First-principles data

At the TPSS level, Fe substituting for Zn (site 2 of 4) in MgZn2O3 in P3m1 (1 in 12) (remark: doubtful: the moment doesn't fit the electron count, so bands are partly filled on this k-mesh) shows a computed largest energy gap near the Fermi level of 0.797 eV and a computed electronic gap between occupied and empty levels of 0.000 eV. In the lab, MgZn2O3 (alloy, P63mc) shows a band gap of 3.99 eV (film, optical transmission).

At the GGA-PBE level, a (100)-cut slab of WGeSi (approximately 8 Å thick) shows a near-Fermi-level density of states (DOS, window half-width ≈ 0.2 eV) of 0.545 states/eV per atom.

According to PET-OMat-S (machine-learned potential), lautite (CuAsS) in Pnma has a volume per atom of 19.7 Å³ per atom. When it is measured, the volume is 19.35 Å³/atom (298 K, diffraction).

According to GGA-PBE, Pd_Pt in orthorhombic Sn4Pt in Ccce, orthorhombic (16.7% Pd substitution) has a near-Fermi-level density of states (DOS, window half-width ≈ 0.4 eV) of 0.398 states/eV per atom.

According to HSE06@PBE, the (11-20) surface of MgZnSe2 in P3m1 (6.2 Å film) has an E_vac − E_CBM of 3.28 eV.

At the DFT-LDA level, the (110) surface of zinc blende HgTe (4.7-Å-thick slab) shows an E_vac − E_CBM of 3.43 eV. In experiments on HgTe (F-43m), the electron affinity is 5.5 eV.

According to GFN1-xTB (tight binding), Va_C[0] in orthorhombic Ge2Si5C in Pmm2, orthorhombic (cell size N_atoms = 32) has a near-Fermi-level density of states (DOS, window half-width ≈ 0.4 eV) of 0.239 states/eV per atom.

According to GGA-PBE, In substituting for Si in Ti3C2Si in P63/mmc (1 in 8) has a unit-cell edge length a of 3.083 Å, a length of lattice vector c of 17.89 Å, a ⟨d⟩ from the doped site to its 6 NNs of 2.818 Å and a per-atom volume change ΔV/V_0 of 1.462 %.

At the GGA-PBEsol level, the (010) surface of SrTaNO2 in Pmc21 (5.7 Å film) shows an E_vac − E_CBM of 1.00 eV.

At the MACE-MPA-0 (machine-learned potential) level, the (100) surface of YNi2Si2 in I4/mmm (7.9 Å film) shows a surface energy of 1.69 J/m2.

According to r²SCAN, monoclinic Ga2NAs in Cm, monoclinic has a unit-cell edge length a of 13.33 Å, a b-axis lattice constant of 3.598 Å and a length of lattice vector c of 12.36 Å.

At the SevenNet-0 (machine-learned potential) level, Ge shows a K_0 of 43 GPa. In the lab, it shows a bulk modulus of 77 GPa (diamond cubic).

At the r2SCAN+D3(BJ) level, Va_Se[0] (next to 3 Ti) in trigonal Sn2TiS4Se2 in P3m1, trigonal (cell size N_atoms = 36) shows an average outward displacement of the defect's nearest neighbors of 0.261 Å and a maximum displacement of a host atom from its unrelaxed position of 0.288 Å.

At the GGA-PBEsol level, the (101) surface of tetragonal WLi4O4 in I4/m, tetragonal (5.8-Å-thick slab) shows an ionisation energy of 3.64 eV.

According to GGA-PBEsol, the (100) surface of monoclinic AlNi in C2/m, monoclinic (5.3-Å-thick slab) has a surface energy of 2.13 J/m2.

According to DFT-LDA, a 2D sheet of trigonal HfSSe in P3m1, trigonal (1-layer) (remark: doubtful) has an E_vac − E_CBM of 5.24 eV.

At the GGA-PBE level, the (100) surface of tetragonal Al2Ga3As3Sb2 in I-4m2, tetragonal (6.3-Å-thick slab) shows a work function of 4.82 eV.

At the GGA-PBEsol level, Cu_Rh[0] in tetragonal Rh2CuSe4 in I4_1/amd, tetragonal (pure-element reservoirs, 28-atom supercell) shows an E_f of 1.32 eV.

At the DFT-LDA level, a 2D sheet of monoclinic SbTaSe4 in Cm, monoclinic (1-layer) shows a work function of 5.65 eV.

At the GGA-PBEsol level, Au_Mg (site 3 of 3) in monoclinic ZnMg5O6 in C2/m, monoclinic (6.67% Au substitution) shows a unit-cell edge length a of 13.04 Å, a b-axis lattice constant of 3.033 Å, a length of lattice vector c of 6.053 Å, a ⟨d⟩ from the doped site to its 6 NNs of 2.271 Å and a per-atom volume change ΔV/V_0 of 3.160 %.

At the SevenNet-l3i5 (machine-learned potential) level, trigonal WTaN2 in P3m1, trigonal shows a volume per atom of 12.5 Å³ per atom.

At the RPBE level, the (100) surface of orthorhombic ordered Cd0.5Zn0.5Te in Pmn2_1, orthorhombic (9.0-Å-thick slab) (remark: doubtful: it includes the strain energy of another functional's geometry) shows a surface energy of 0.07 J/m2.

At the r²SCAN level, MnP-type PtSi (remark: doubtful: it includes the strain energy of another functional's geometry) shows a formation enthalpy of -0.68 eV per atom. Experimentally, it has a formation enthalpy of -120 kJ/mol (298.15 K).

At the GGA-PBEsol level, Va_N[0] (next to 3 Mo and 2 Zr) in hexagonal MoZrN2 in P-6m2, hexagonal (cell size N_atoms = 32) shows an average outward displacement of the defect's nearest neighbors of 0.079 Å and a maximum displacement of a host atom from its unrelaxed position of 0.136 Å.